Benchmark for SrCuTeF (P4/nmm)

Lattice constant c
- calculated, DFT (PBEsol): 9.053 Å
- calculated, r2SCAN meta-GGA: 9.202 Å
- expt.: 9.2 Å (diffraction cell quoted from ICSD entry 183708)

Lattice constant a
- calculated, r2SCAN meta-GGA: 4.24 Å
- calculated, DFT (PBEsol): 4.202 Å
- expt.: 4.247 Å (diffraction cell quoted from ICSD entry 183708)